Computed values

[PBE] cubic LaNiO3, at 2 GPa: lattice constant a = 3.820 Å, density = 7.318 g/cm³, mean distance to the nearest neighbour = 2.068 Å, mean distance from the Ni site to its 6 nearest neighbours = 1.910 Å; vs measured: LaNiO3 (rhombohedral, R-3c) at ambient pressure: density = 7.219 g/cm³
[LDA] AlB3P4 (space group P-43m): lattice constant a = 4.752 Å, density = 2.836 g/cm³, mean distance to the nearest neighbour = 2.036 Å, shortest distance from Al to its first shell of neighbours = 2.214 Å, longest distance from Al to its first shell of neighbours = 2.214 Å
[PBE+U] FeCo2MoO6 (iron cobalt molybdenum oxide) (space group R3): lattice constant a = 5.138 Å, lattice constant c = 14.06 Å
[PBE+D3(BJ)] HfTiS4 (hafnium titanium sulfide) (space group P-3m1): lattice constant a = 3.493 Å, lattice constant c = 11.27 Å, density = 4.943 g/cm³, mean distance to the nearest neighbour = 2.477 Å
[PBE] Ni4GeSi3 (space group R3): lattice constant a = 6.434 Å, lattice constant c = 8.014 Å, density = 6.790 g/cm³, mean distance to the nearest neighbour = 2.384 Å
[LDA] Ta3C2Si (space group P-3m1): lattice constant a = 3.074 Å, lattice constant c = 9.294 Å, density = 12.99 g/cm³, mean distance to the nearest neighbour = 2.262 Å
[PBE+U] Na3V6O13 (sodium vanadium oxide) (space group C2/m): lattice constant a = 14.67 Å, lattice constant b = 3.856 Å, lattice constant c = 9.411 Å, β of the conventional cell = 102.1 °
[PBEsol] AlNbAs2Br2, 2D sheet: lattice constant a = 3.575 Å, lattice constant b = 6.281 Å, mean distance to the nearest neighbour = 2.523 Å, height between the outermost atoms = 3.332 Å
[r²SCAN] In3AlN4 (indium aluminum nitride) (space group Pm), -1% uniaxial strain along [100]: lattice constant a = 5.501 Å, lattice constant b = 3.427 Å, lattice constant c = 5.989 Å, density = 6.286 g/cm³, mean distance to the nearest neighbour = 2.018 Å, shortest distance from In to its first shell of neighbours = 2.116 Å
[r²SCAN] HfTiSi2O8 (space group Pmmm), -4.5% biaxial strain in the (010) plane: lattice constant a = 2.757 Å, lattice constant b = 6.417 Å, lattice constant c = 6.115 Å, density = 6.301 g/cm³, mean distance to the nearest neighbour = 1.802 Å, shortest distance from Ti to its first shell of neighbours = 1.802 Å
[PBE+D3(BJ)] AlBNP (space group P-6m2): lattice constant a = 3.161 Å, lattice constant c = 6.477 Å, density = 2.453 g/cm³, mean distance to the nearest neighbour = 1.825 Å, shortest distance from Al to its first shell of neighbours = 1.825 Å, longest distance from Al to its first shell of neighbours = 1.825 Å
[PBEsol] Ga2AlP3 (gallium aluminum phosphide) (space group Imm2): lattice constant a = 3.853 Å, lattice constant b = 11.56 Å, lattice constant c = 5.447 Å, density = 3.550 g/cm³, mean distance to the nearest neighbour = 2.357 Å
[rev-vdW-DF2] GeBiSbS4 (space group R3m): lattice constant a = 3.910 Å, lattice constant c = 37.95 Å, density = 5.272 g/cm³, mean distance to the nearest neighbour = 2.682 Å
[PBE] WO3 (tungsten oxide) (space group Pbca): lattice constant a = 7.527 Å, lattice constant b = 7.869 Å, lattice constant c = 7.717 Å, density = 6.738 g/cm³; vs measured: WO3 (P21/c): density = 7.1369 g/cm³ (specific gravity)
[PBE] Cd2CrO4 (cadmium chromium oxide) (space group I4/mmm), at 10 GPa: lattice constant a = 3.619 Å, lattice constant c = 12.04 Å, density = 7.176 g/cm³, mean distance to the nearest neighbour = 1.967 Å, shortest distance from Cr to its first shell of neighbours = 1.810 Å, longest distance from Cr to its first shell of neighbours = 1.981 Å
[PBE] VMoS5 (vanadium molybdenum sulfide) (space group I4mm), at 4 GPa: lattice constant a = 6.212 Å, lattice constant c = 10.27 Å, density = 2.574 g/cm³, mean distance to the nearest neighbour = 2.167 Å, shortest distance from S to its first shell of neighbours = 2.093 Å, longest distance from S to its first shell of neighbours = 2.274 Å
[PBE] Li2Ag2Sn2Sb3As (space group Fmm2), -2.4% biaxial strain in the (100) plane: lattice constant a = 9.475 Å, lattice constant b = 9.193 Å, lattice constant c = 12.18 Å, density = 5.679 g/cm³, mean distance to the nearest neighbour = 2.705 Å, shortest distance from Li to its first shell of neighbours = 2.764 Å
[PBEsol] tetragonal PbTiO3 (space group P4mm): lattice constant a = 3.875 Å, lattice constant c = 4.191 Å, density = 7.997 g/cm³, mean distance to the nearest neighbour = 1.999 Å; vs measured: a = 3.904, c = 4.157 Å (295 K, experimental ambient value quoted from Joseph et al.), density = 7.82 g/cm³ (macedonite, tetragonal perovskite)
[PBEsol] orthorhombic ZnGeN2, -3% biaxial strain in the (001) plane: lattice constant a = 5.295 Å, lattice constant b = 6.228 Å, lattice constant c = 5.281 Å, density = 6.333 g/cm³, mean distance to the nearest neighbour = 1.879 Å, shortest distance from Zn to its first shell of neighbours = 1.977 Å; vs measured: ZnGeN2 (Pna21): a = 5.45 Å (powder, neutron diffraction, on the paper's own axes)
[PBE+D3(BJ)] Mo2Se3Te (space group P3m1), -2.25% biaxial strain in the (0001) plane: lattice constant a = 3.256 Å, lattice constant c = 13.09 Å, density = 7.686 g/cm³, mean distance to the nearest neighbour = 2.549 Å, shortest distance from Mo to its first shell of neighbours = 2.513 Å, longest distance from Mo to its first shell of neighbours = 2.696 Å
[rev-vdW-DF2] GeSb2SeTe3 (space group R3m), -0.8% biaxial strain in the (0001) plane: lattice constant a = 4.196 Å, lattice constant c = 39.48 Å, density = 6.437 g/cm³, mean distance to the nearest neighbour = 2.942 Å, shortest distance from Se to its first shell of neighbours = 2.852 Å, longest distance from Se to its first shell of neighbours = 2.852 Å
[LDA] TiWO5 (space group Amm2), +1.6% uniaxial strain along [010]: lattice constant a = 3.739 Å, lattice constant b = 3.841 Å, lattice constant c = 12.46 Å, density = 5.788 g/cm³, mean distance to the nearest neighbour = 1.879 Å, shortest distance from W to its first shell of neighbours = 1.815 Å
[PBEsol] Mo2SeS3, 2D sheet, +1.2% uniaxial strain along a shortest lattice vector: lattice constant a = 3.209 Å, lattice constant b = 5.473 Å, mean distance to the nearest neighbour = 2.407 Å, height between the outermost atoms = 3.262 Å, shortest distance from Mo to its first shell of neighbours = 2.380 Å, longest distance from Mo to its first shell of neighbours = 2.520 Å
[PBEsol] cubic Si3N4, at 6 GPa: lattice constant a = 7.698 Å, density = 4.085 g/cm³, mean distance to the nearest neighbour = 1.795 Å, shortest distance from N to its first shell of neighbours = 1.765 Å, longest distance from N to its first shell of neighbours = 1.870 Å, change in volume = -1.852 %; vs measured: Si3N4 (cubic spinel (c-Si3N4), Fd-3m) at ambient pressure: a = 7.735 Å (300 K, synchrotron x-ray powder diffraction); Si3N4 (γ, Fd-3m) at ambient pressure: density = 4 g/cm³
[PBE] La3PbC (lanthanum lead carbide) (space group Pm-3m): lattice constant a = 5.242 Å, density = 7.331 g/cm³, mean distance to the nearest neighbour = 2.838 Å
[PBE] Ba-Mg-Bi compound Ba3Mg2Bi3 (space group P-4m2), at 4.5 GPa: lattice constant a = 4.823 Å, lattice constant c = 11.52 Å, density = 6.740 g/cm³, mean distance to the nearest neighbour = 3.384 Å, shortest distance from Ba to its first shell of neighbours = 3.300 Å, longest distance from Ba to its first shell of neighbours = 3.556 Å
[r²SCAN] SnSiO4 (space group Pmmm), at 10 GPa: lattice constant a = 2.925 Å, lattice constant b = 6.256 Å, lattice constant c = 6.366 Å, density = 6.009 g/cm³, mean distance to the nearest neighbour = 1.850 Å, shortest distance from Si to its first shell of neighbours = 1.740 Å
[r²SCAN] Co-Cu-Pt-Al compound Co2CuPtAl4 (space group P1), +1.6% uniaxial strain along [001]: lattice constant a = 4.645 Å, lattice constant b = 4.660 Å, lattice constant c = 4.764 Å, density = 7.800 g/cm³, mean distance to the nearest neighbour = 2.412 Å, shortest distance from Pt to its first shell of neighbours = 2.477 Å
[r²SCAN] Hf3Ni2Si3 (space group Cmcm): lattice constant a = 3.820 Å, lattice constant b = 9.790 Å, lattice constant c = 12.85 Å, density = 10.19 g/cm³, mean distance to the nearest neighbour = 2.441 Å, shortest distance from Ni to its first shell of neighbours = 2.263 Å; vs measured: a = 3.831, b = 9.862, c = 13.003 Å (diffraction, on the paper's own axes), density = 9.97 g/cm³ (orthorhombic, X-ray density, X-ray diffraction)
[PBEsol] TaV3C4 (space group Pm-3m): lattice constant a = 4.222 Å, density = 8.425 g/cm³, mean distance to the nearest neighbour = 2.111 Å
[PBE] CaGa2P2 (calcium gallium phosphide) (space group P63/mmc): lattice constant a = 3.869 Å, lattice constant c = 16.53 Å, density = 3.741 g/cm³, mean distance to the nearest neighbour = 2.544 Å, shortest distance from P to its first shell of neighbours = 2.448 Å, longest distance from P to its first shell of neighbours = 2.448 Å; vs measured: a = 3.824, c = 16.393 Å (hexagonal, single crystal, 200 K), density = 3.853 g/cm³ (hexagonal, single crystal, 200 K, X-ray density)
[PBE] CaFeIn4 (space group Cmcm): lattice constant a = 4.436 Å, lattice constant b = 17.16 Å, lattice constant c = 7.528 Å